AlAgTi2 (P4/mmm) by PET-OMat-S (machine-learned potential) → arithmetic mean of the Voigt and Reuss shear moduli 49.88 GPa, polycrystalline Young's modulus (Hill) 129.5 GPa, elastic tensor component C11 153.9 GPa, elastic tensor component C12 72.65 GPa, elastic tensor component C13 88.74 GPa, elastic tensor component C33 155.1 GPa
Al2Au2Th (P4/nmm) by PET-OMat-S (machine-learned potential) → arithmetic mean of the Voigt and Reuss shear moduli 48.98 GPa, polycrystalline Young's modulus (Hill) 128.4 GPa, elastic tensor component C11 174.6 GPa, elastic tensor component C12 72.46 GPa, elastic tensor component C13 89.16 GPa, elastic tensor component C33 166.6 GPa
HfPtS2Se2 (P2/m) by PBE+D3(BJ) → arithmetic mean of the Voigt and Reuss shear moduli 21.86 GPa, polycrystalline Young's modulus (Hill) 55.13 GPa, harmonic mean of the directional hole effective masses 0.497 m₀
PbZrBa2O6 (P4/mmm) by SevenNet-l3i5+D3(BJ) (machine-learned potential) → arithmetic mean of the Voigt and Reuss shear moduli 76.28 GPa, polycrystalline Young's modulus (Hill) 191.8 GPa, elastic tensor component C11 255.0 GPa, elastic tensor component C12 71.01 GPa, elastic tensor component C13 71.51 GPa, elastic tensor component C33 248.2 GPa
FePtCo6 (P4/mmm) by SevenNet-l3i5 (machine-learned potential) → arithmetic mean of the Voigt and Reuss shear moduli 83.17 GPa, polycrystalline Young's modulus (Hill) 220.2 GPa, elastic tensor component C11 270.3 GPa, elastic tensor component C12 152.9 GPa, elastic tensor component C13 190.6 GPa, elastic tensor component C33 277.2 GPa
MoMn6Co (P-6m2) by MACE-MPA-0 (machine-learned potential) → arithmetic mean of the Voigt and Reuss shear moduli 45.74 GPa, polycrystalline Young's modulus (Hill) 124.2 GPa, elastic tensor component C11 219.1 GPa, elastic tensor component C12 145.4 GPa, elastic tensor component C13 71.42 GPa, elastic tensor component C33 291.6 GPa
Ga8P3NAs4 (R3m) by GGA-PBEsol (remark: doubtful) → arithmetic mean of the Voigt and Reuss shear moduli 47.61 GPa, polycrystalline Young's modulus (Hill) 119.2 GPa, elastic tensor component C11 151.4 GPa, elastic tensor component C12 47.77 GPa, elastic tensor component C13 39.07 GPa, elastic tensor component C33 166.2 GPa
ordered Mg0.5Hg0.25Zn0.25Te (Cm) by PET-OMat-S (machine-learned potential) → arithmetic mean of the Voigt and Reuss shear moduli 14.00 GPa, polycrystalline Young's modulus (Hill) 37.10 GPa
Co8TaTi3 (R3m) by PET-OMat-S (machine-learned potential) → arithmetic mean of the Voigt and Reuss shear moduli 100.1 GPa, polycrystalline Young's modulus (Hill) 254.7 GPa, elastic tensor component C11 328.7 GPa, elastic tensor component C12 120.4 GPa, elastic tensor component C13 109.5 GPa, elastic tensor component C33 341.4 GPa
ZrMgN2 (R-3m) by WC → arithmetic mean of the Voigt and Reuss shear moduli 133.1 GPa, polycrystalline Young's modulus (Hill) 321.5 GPa, elastic tensor component C11 433.7 GPa, elastic tensor component C12 94.14 GPa, elastic tensor component C13 67.40 GPa
HfWS4 (I-4) by MACE-MPA-0 (machine-learned potential) → arithmetic mean of the Voigt and Reuss shear moduli 7.80 GPa, polycrystalline Young's modulus (Hill) 20.69 GPa, elastic tensor component C11 32.57 GPa, elastic tensor component C12 10.87 GPa, elastic tensor component C13 16.02 GPa, elastic tensor component C33 26.74 GPa
VLi3S4 (P-43m) by r2SCAN meta-GGA → arithmetic mean of the Voigt and Reuss shear moduli 6.69 GPa, polycrystalline Young's modulus (Hill) 17.08 GPa, elastic tensor component C11 33.27 GPa, elastic tensor component C12 2.43 GPa, elastic tensor component C44 3.53 GPa
SiZr2TiO8 (I-4) by SevenNet-0 (machine-learned potential) → arithmetic mean of the Voigt and Reuss shear moduli 47.81 GPa, polycrystalline Young's modulus (Hill) 132.7 GPa, elastic tensor component C11 315.1 GPa, elastic tensor component C12 185.2 GPa, elastic tensor component C13 124.3 GPa, elastic tensor component C33 288.9 GPa
RuWO5 (Amm2) by PET-OMat-S (machine-learned potential) → arithmetic mean of the Voigt and Reuss shear moduli 86.55 GPa, polycrystalline Young's modulus (Hill) 224.8 GPa
GaP (P63/mmc) by rev-vdW-DF2 → arithmetic mean of the Voigt and Reuss shear moduli 15.56 GPa, polycrystalline Young's modulus (Hill) 41.16 GPa, elastic tensor component C11 172.1 GPa, elastic tensor component C12 97.35 GPa, elastic tensor component C13 2.02 GPa [measured: GaP (F-43m): shear modulus 55.3 GPa (isotropic average of measured elastic constants), Young's modulus 140 GPa]
wurtzite AlAs (P63mc), on the lattice of GaAs by DFT-LDA → arithmetic mean of the Voigt and Reuss shear moduli 39.70 GPa, polycrystalline Young's modulus (Hill) 101.6 GPa, elastic tensor component C11 135.8 GPa, elastic tensor component C12 54.18 GPa, elastic tensor component C13 39.08 GPa [measured: unstrained AlAs (F-43m): shear modulus 44 GPa, Young's modulus 116 GPa]
As2SeTe2 (R3m) by PBE+D3(BJ) → arithmetic mean of the Voigt and Reuss shear moduli 30.93 GPa, polycrystalline Young's modulus (Hill) 77.33 GPa, ΔE relative to C2/m -44.00 meV per atom, Poisson's ratio (Voigt–Reuss–Hill average) 0.250
GaIn2Sb2As (Imm2) by GGA-PBEsol → arithmetic mean of the Voigt and Reuss shear moduli 24.48 GPa, polycrystalline Young's modulus (Hill) 62.88 GPa, Poisson's ratio (Voigt–Reuss–Hill average) 0.284, Vickers hardness HV from an empirical formula 3.697 GPa, longitudinal sound speed in the polycrystalline material 3.795 km/s, polycrystalline shear wave velocity 2.084 km/s
ordered TiGa0.75Al0.25 (Pmmm) by MACE-MPA-0 (machine-learned potential) → arithmetic mean of the Voigt and Reuss shear moduli 70.95 GPa, polycrystalline Young's modulus (Hill) 178.5 GPa
AlBNAs (P-6m2) by PET-MAD-S 1.6+D3(BJ) (machine-learned potential) (remark: doubtful: it relaxed to a cell whose proportions differ from the given one's by over 8%) → arithmetic mean of the Voigt and Reuss shear moduli 42.37 GPa, polycrystalline Young's modulus (Hill) 106.8 GPa, elastic tensor component C11 415.3 GPa, elastic tensor component C12 153.0 GPa, elastic tensor component C13 -7.14 GPa, elastic tensor component C33 26.34 GPa
TiRb4Se4 (P-43m) by MACE-MPA-0 (machine-learned potential) → arithmetic mean of the Voigt and Reuss shear moduli 8.13 GPa, polycrystalline Young's modulus (Hill) 20.46 GPa, elastic tensor component C11 28.76 GPa, elastic tensor component C12 6.86 GPa, elastic tensor component C44 6.64 GPa
AlScO3 (R32) by r2SCAN meta-GGA → arithmetic mean of the Voigt and Reuss shear moduli 112.2 GPa, polycrystalline Young's modulus (Hill) 287.3 GPa, elastic tensor component C11 394.7 GPa, elastic tensor component C12 165.7 GPa, elastic tensor component C13 129.9 GPa [measured: AlScO3 (perovskite, Pnma): shear modulus 140 GPa (isotropic aggregate value)]
Al3GaSc2N6 (Cm) by SevenNet-l3i5 (machine-learned potential) → arithmetic mean of the Voigt and Reuss shear moduli 69.72 GPa, polycrystalline Young's modulus (Hill) 183.4 GPa, Poisson's ratio (Voigt–Reuss–Hill average) 0.316, longitudinal sound speed in the polycrystalline material 8.341 km/s, polycrystalline shear wave velocity 4.330 km/s, Debye temperature from elastic constants 628.8 K
B1 InN by GFN1-xTB (tight binding) → arithmetic mean of the Voigt and Reuss shear moduli 71.75 GPa, polycrystalline Young's modulus (Hill) 180.5 GPa, total energy per atom referenced to the wurtzite (B4) structure 124.7 meV per atom, Poisson's ratio (Voigt–Reuss–Hill average) 0.258, longitudinal sound speed in the polycrystalline material 5.431 km/s, polycrystalline shear wave velocity 3.103 km/s
CdSrF4 (R-3m) by GGA-PBE → arithmetic mean of the Voigt and Reuss shear moduli 27.57 GPa, polycrystalline Young's modulus (Hill) 74.06 GPa, elastic tensor component C11 113.2 GPa, elastic tensor component C12 63.52 GPa, elastic tensor component C13 61.35 GPa
BiInAg7Au (Pm) by MACE-MPA-0 (machine-learned potential) → arithmetic mean of the Voigt and Reuss shear moduli 12.77 GPa, polycrystalline Young's modulus (Hill) 35.53 GPa, Poisson's ratio (Voigt–Reuss–Hill average) 0.392, longitudinal sound speed in the polycrystalline material 2.648 km/s, polycrystalline shear wave velocity 1.118 km/s, Debye temperature from elastic constants 137.0 K
GeO2 (P42/mnm), on the lattice of TiO2 by rigid-ion Morse (force field) → arithmetic mean of the Voigt and Reuss shear moduli 99.44 GPa, polycrystalline Young's modulus (Hill) 246.1 GPa, elastic tensor component C11 262.1 GPa, elastic tensor component C12 41.47 GPa, elastic tensor component C13 125.2 GPa, elastic tensor component C33 360.2 GPa [measured: unstrained GeO2 (P42/mnm): C13 187.4 GPa (single crystal, ultrasonics); unstrained GeO2 (rutile structure, P42/mnm): C11 337.2 GPa (298 K), C12 188.2 GPa (298 K), C33 599.4 GPa (298 K); unstrained GeO2 (tetragonal, P42/mnm): shear modulus 150 GPa, Young's modulus 378 GPa]
AgKSiF6 (F-43m) by PBE+D3(BJ) → arithmetic mean of the Voigt and Reuss shear moduli 13.88 GPa, polycrystalline Young's modulus (Hill) 37.97 GPa, elastic tensor component C11 83.05 GPa, elastic tensor component C12 30.52 GPa, elastic tensor component C44 8.79 GPa
ordered In0.25Ga0.75Se (P3m1) by PBE+D3(BJ) → arithmetic mean of the Voigt and Reuss shear moduli 17.54 GPa, polycrystalline Young's modulus (Hill) 44.06 GPa, elastic tensor component C11 83.26 GPa, elastic tensor component C12 23.54 GPa, elastic tensor component C13 10.68 GPa
K4SbTaO6 (P3) by GGA-PBE → arithmetic mean of the Voigt and Reuss shear moduli 12.61 GPa, polycrystalline Young's modulus (Hill) 33.99 GPa, elastic tensor component C11 73.07 GPa, elastic tensor component C12 37.56 GPa, elastic tensor component C13 1.51 GPa
Bi2OsFeI2 (P2/m) by SevenNet-0 (machine-learned potential) → arithmetic mean of the Voigt and Reuss shear moduli 19.00 GPa, polycrystalline Young's modulus (Hill) 49.15 GPa
Co2Pt3Si10 (I4/mmm) by SevenNet-l3i5 (machine-learned potential) → arithmetic mean of the Voigt and Reuss shear moduli 22.64 GPa, polycrystalline Young's modulus (Hill) 64.70 GPa, elastic tensor component C11 202.9 GPa, elastic tensor component C12 102.4 GPa, elastic tensor component C13 144.2 GPa, elastic tensor component C33 178.5 GPa